Computed values

orthorhombic CrSi<sub>2</sub> [Fddd], shear strain of +2.25% between the [010] and [100] directions / PBE0-1/3 / energy at which optical absorption first reaches 10 per micrometre 2.422 eV / reflectivity at 589 nm 45.04 % / refractive index n (λ = 589 nm) 5.081 / extinction coefficient at 589 nm 0.018 / refractive index n (λ = 193 nm) 4.412 / extinction coefficient at 193 nm 2.837 [measured: CrSi2 (P6222): refractive index = 2.458 (at 400 nm, polycrystalline film)]
TlZnI3 [C2/m] / rev-vdW-DF2 / energy at which optical absorption first reaches 10 per micrometre 2.996 eV / reflectivity at 589 nm 20.51 % / refractive index n (λ = 589 nm) 2.655 / extinction coefficient at 589 nm 0.000 / refractive index n (λ = 193 nm) 1.721 / extinction coefficient at 193 nm 1.375
CaSn2S3 [P-3m1] / DFT (LDA) / energy at which optical absorption first reaches 10 per micrometre 1.828 eV / reflectivity at 589 nm 41.86 % / refractive index n (λ = 589 nm) 4.518 / extinction coefficient at 589 nm 0.799 / refractive index n (λ = 193 nm) 1.047 / extinction coefficient at 193 nm 1.858
monoclinic Cu<sub>2</sub>MnSiSSe<sub>3</sub> [Cm] / mBJ / energy at which optical absorption first reaches 10 per micrometre 2.170 eV / reflectivity at 589 nm 28.95 % / refractive index n (λ = 589 nm) 3.284 / extinction coefficient at 589 nm 0.369 / refractive index n (λ = 193 nm) 2.301 / extinction coefficient at 193 nm 1.418
rhombohedral CO<sub>2</sub> [R-3m], at 0.5 gigapascals / mTASK / energy at which optical absorption first reaches 10 per micrometre 10.26 eV / reflectivity at 589 nm 3.010 % / refractive index n (λ = 589 nm) 1.420 / extinction coefficient at 589 nm 0.000 / refractive index n (λ = 193 nm) 1.523 / extinction coefficient at 193 nm 0.000 [measured: CO2 (cubic) at ambient pressure: refractive index = 1.4 (at 589 nm, solid CO2)]
orthorhombic Pb<sub>2</sub>SnHf<sub>3</sub>O<sub>9</sub> [Cmmm] / evGW@r2SCAN / energy at which optical absorption first reaches 10 per micrometre 3.743 eV / reflectivity at 589 nm 19.36 % / refractive index n (λ = 589 nm) 2.571 / extinction coefficient at 589 nm 0.000 / refractive index n (λ = 193 nm) 2.497 / extinction coefficient at 193 nm 1.679
scheelite-type LuVO4 [I41/a], +3% uniaxial strain along [110], other dimensions held / DFT-HSE06 / energy at which optical absorption first reaches 10 per micrometre 4.558 eV / reflectivity at 589 nm 15.00 % / refractive index n (λ = 589 nm) 2.264 / extinction coefficient at 589 nm 0.000 / refractive index n (λ = 193 nm) 2.255 / extinction coefficient at 193 nm 1.112
cinnabar CdTe, shear strain of +3.6% between the [11-20] and [0001] directions / DFT-r2SCAN / energy at which optical absorption first reaches 10 per micrometre 2.370 eV / reflectivity at 589 nm 33.80 % / refractive index n (λ = 589 nm) 3.759 / extinction coefficient at 589 nm 0.254 / refractive index n (λ = 193 nm) 1.197 / extinction coefficient at 193 nm 2.054 [measured: unstrained CdTe (F-43m): refractive index = 2.75 (below the absorption edge)]
spinel Ge<sub>3</sub>N<sub>4</sub>, (110)-plane biaxial strain: -1.6% / DFT-PBEsol / energy at which optical absorption first reaches 10 per micrometre 3.958 eV / reflectivity at 589 nm 21.53 % / refractive index n (λ = 589 nm) 2.732 / extinction coefficient at 589 nm 0.003 / refractive index n (λ = 193 nm) 3.325 / extinction coefficient at 193 nm 1.282 [measured: unstrained Ge3N4 (Fd-3m): refractive index = 2.4 (Brillouin scattering combined with laser ultrasonics)]
monoclinic InAl<sub>4</sub>BN<sub>6</sub> [Cm] / DFT-r2SCAN / energy at which optical absorption first reaches 10 per micrometre 4.169 eV / reflectivity at 589 nm 15.11 % / refractive index n (λ = 589 nm) 2.272 / extinction coefficient at 589 nm 0.000 / refractive index n (λ = 193 nm) 2.637 / extinction coefficient at 193 nm 0.870
CaTi2O5 [P-1] / DFT-HSE06 / energy at which optical absorption first reaches 10 per micrometre 4.778 eV / reflectivity at 589 nm 13.32 % / refractive index n (λ = 589 nm) 2.150 / extinction coefficient at 589 nm 0.000 / refractive index n (λ = 193 nm) 2.304 / extinction coefficient at 193 nm 0.993
orthorhombic TlVF<sub>8</sub> [Amm2] / DFT-r2SCAN / energy at which optical absorption first reaches 10 per micrometre 3.452 eV / reflectivity at 589 nm 10.43 % / refractive index n (λ = 589 nm) 1.954 / extinction coefficient at 589 nm 0.000 / refractive index n (λ = 193 nm) 1.467 / extinction coefficient at 193 nm 0.794
2H beta-GaSe, uniaxially strained by +0.5% along [0001] / HSE06+D3 / energy at which optical absorption first reaches 10 per micrometre 3.623 eV / reflectivity at 589 nm 21.77 % / refractive index n (λ = 589 nm) 2.750 / extinction coefficient at 589 nm 0.019 / refractive index n (λ = 193 nm) 2.035 / extinction coefficient at 193 nm 2.098 [measured: unstrained GaSe (phase not stated): refractive index = 3 (at 514 nm, coarsely rounded value)]
rhombohedral NaCdF<sub>3</sub> [R3c], uniaxially strained by -1% along [11-20] / DFT-PBEsol / energy at which optical absorption first reaches 10 per micrometre 4.841 eV / reflectivity at 589 nm 4.413 % / refractive index n (λ = 589 nm) 1.532 / extinction coefficient at 589 nm 0.000 / refractive index n (λ = 193 nm) 1.623 / extinction coefficient at 193 nm 0.486
monoclinic Cu<sub>2</sub>SiSe<sub>3</sub> [Cc], +4.5% (100) biaxial strain, out-of-plane dimension fixed / DFT-r2SCAN / energy at which optical absorption first reaches 10 per micrometre 1.123 eV / reflectivity at 589 nm 29.19 % / refractive index n (λ = 589 nm) 2.919 / extinction coefficient at 589 nm 1.064 / refractive index n (λ = 193 nm) 2.234 / extinction coefficient at 193 nm 1.851
tetragonal Sn<sub>5</sub>Ge<sub>3</sub>O<sub>8</sub> [I4mm], same cell size and shape as Pb<sub>5</sub>Ge<sub>3</sub>O<sub>8</sub> / DFT-PBEsol / energy at which optical absorption first reaches 10 per micrometre 2.365 eV / reflectivity at 589 nm 30.89 % / refractive index n (λ = 589 nm) 3.492 / extinction coefficient at 589 nm 0.178 / refractive index n (λ = 193 nm) 1.746 / extinction coefficient at 193 nm 1.258
tetragonal Mg<sub>2</sub>Ge<sub>5</sub>ZnO<sub>8</sub> [P4mm], at 2 gigapascals / TASK / energy at which optical absorption first reaches 10 per micrometre 3.592 eV / reflectivity at 589 nm 16.23 % / refractive index n (λ = 589 nm) 2.349 / extinction coefficient at 589 nm 0.011 / refractive index n (λ = 193 nm) 2.105 / extinction coefficient at 193 nm 1.221
tetragonal Sr<sub>2</sub>Y<sub>2</sub>O<sub>5</sub> [P4/mmm], same cell size and shape as Sr<sub>2</sub>Sc<sub>2</sub>O<sub>5</sub> / DFT-HSE06 / energy at which optical absorption first reaches 10 per micrometre 5.873 eV / reflectivity at 589 nm 10.41 % / refractive index n (λ = 589 nm) 1.953 / extinction coefficient at 589 nm 0.000 / refractive index n (λ = 193 nm) 2.623 / extinction coefficient at 193 nm 0.526
BaSiO3 [P212121], +2.4% biaxial strain in the (001) plane / SCAN0 / energy at which optical absorption first reaches 10 per micrometre 8.307 eV / reflectivity at 589 nm 5.612 % / refractive index n (λ = 589 nm) 1.621 / extinction coefficient at 589 nm 0.000 / refractive index n (λ = 193 nm) 1.774 / extinction coefficient at 193 nm 0.000 [measured: unstrained BaSiO3 (P212121): refractive index = 1.67]
rhombohedral SnZnSi<sub>2</sub>O<sub>6</sub> [R3] / N12-SX / energy at which optical absorption first reaches 10 per micrometre 4.119 eV / reflectivity at 589 nm 9.597 % / refractive index n (λ = 589 nm) 1.898 / extinction coefficient at 589 nm 0.000 / refractive index n (λ = 193 nm) 1.947 / extinction coefficient at 193 nm 0.841
tetragonal BaTiO<sub>3</sub>, shear strain of +5.4% between the [100] and [001] directions / AK13 / energy at which optical absorption first reaches 10 per micrometre 3.272 eV / reflectivity at 589 nm 18.01 % / refractive index n (λ = 589 nm) 2.474 / extinction coefficient at 589 nm 0.000 / refractive index n (λ = 193 nm) 2.069 / extinction coefficient at 193 nm 1.025 [measured: unstrained BaTiO3 (P4mm): refractive index = 2.4 (average)]
α-TeO2 [P41212] / DFT-r2SCAN / energy at which optical absorption first reaches 10 per micrometre 3.764 eV / reflectivity at 589 nm 16.97 % / refractive index n (λ = 589 nm) 2.401 / extinction coefficient at 589 nm 0.000 / refractive index n (λ = 193 nm) 1.919 / extinction coefficient at 193 nm 1.421 [measured: refractive index = 2.35]
cubic double perovskite Sr<sub>2</sub>AlTaO<sub>6</sub>, uniaxially strained by -2% along [110] / TPSSh / energy at which optical absorption first reaches 10 per micrometre 5.324 eV / reflectivity at 589 nm 11.93 % / refractive index n (λ = 589 nm) 2.055 / extinction coefficient at 589 nm 0.000 / refractive index n (λ = 193 nm) 1.952 / extinction coefficient at 193 nm 1.434
monoclinic Mg<sub>2</sub>Pb<sub>2</sub>S<sub>2</sub>TeSe [Pm] / DFT-PBEsol / energy at which optical absorption first reaches 10 per micrometre 2.013 eV / reflectivity at 589 nm 39.22 % / refractive index n (λ = 589 nm) 4.153 / refractive index n (λ = 193 nm) 1.590 / extinction coefficient at 193 nm 1.855
trigonal AlAsSiS [P3m1] / r2SCAN+D3(BJ) / energy at which optical absorption first reaches 10 per micrometre 2.892 eV / reflectivity at 589 nm 26.70 % / refractive index n (λ = 589 nm) 3.138 / extinction coefficient at 589 nm 0.001 / refractive index n (λ = 193 nm) 2.554 / extinction coefficient at 193 nm 2.171
CsPbI3 [Cmcm], +1.6% biaxial strain in the (001) plane / B3LYP / energy at which optical absorption first reaches 10 per micrometre 3.746 eV / reflectivity at 589 nm 13.93 % / refractive index n (λ = 589 nm) 2.191 / extinction coefficient at 589 nm 0.000 / refractive index n (λ = 193 nm) 1.062 / extinction coefficient at 193 nm 0.909 [measured: unstrained CsPbI3 (phase not stated): refractive index = 2.46 (at 435 nm)]
trigonal BaHfAs<sub>2</sub>O<sub>8</sub> [P-3m1], same cell size and shape as BaHfP<sub>2</sub>O<sub>8</sub> / DD-RSH-CAM / energy at which optical absorption first reaches 10 per micrometre 9.300 eV / reflectivity at 589 nm 6.022 % / refractive index n (λ = 589 nm) 1.650 / extinction coefficient at 589 nm 0.000 / refractive index n (λ = 193 nm) 1.785 / extinction coefficient at 193 nm 0.000
monoclinic Ge<sub>2</sub>TeS<sub>3</sub> [C2], uniaxially strained by -0.5% along [010] / DFT-PBEsol / energy at which optical absorption first reaches 10 per micrometre 2.021 eV / reflectivity at 589 nm 34.23 % / refractive index n (λ = 589 nm) 3.706 / extinction coefficient at 589 nm 0.626 / refractive index n (λ = 193 nm) 1.946 / extinction coefficient at 193 nm 1.915
AgGaSO [P1], P1 order with 60% unlike pairs / DFT-r2SCAN (remark: doubtful: a label or description may not fit the structure that was computed) / energy at which optical absorption first reaches 10 per micrometre 2.981 eV / reflectivity at 589 nm 18.78 % / refractive index n (λ = 589 nm) 2.515 / extinction coefficient at 589 nm 0.173 / refractive index n (λ = 193 nm) 2.335 / extinction coefficient at 193 nm 1.271
epsilon-MoO<sub>3</sub> / DFT-r2SCAN / energy at which optical absorption first reaches 10 per micrometre 3.387 eV / reflectivity at 589 nm 20.51 % / refractive index n (λ = 589 nm) 2.655 / extinction coefficient at 589 nm 0.000 / refractive index n (λ = 193 nm) 1.595 / extinction coefficient at 193 nm 1.302 [measured: MoO3 (Pnma): refractive index = 2.3]
tetragonal Ca<sub>2</sub>HfGeO<sub>6</sub> [I4/m] / evGW@r2SCAN / energy at which optical absorption first reaches 10 per micrometre 8.655 eV / reflectivity at 589 nm 8.729 % / refractive index n (λ = 589 nm) 1.839 / extinction coefficient at 589 nm 0.000 / refractive index n (λ = 193 nm) 2.062 / extinction coefficient at 193 nm 0.000
ZnGa2S2TeSe [P1] / SCAN / energy at which optical absorption first reaches 10 per micrometre 2.729 eV / reflectivity at 589 nm 25.83 % / refractive index n (λ = 589 nm) 3.063 / extinction coefficient at 589 nm 0.101 / refractive index n (λ = 193 nm) 2.131 / extinction coefficient at 193 nm 2.147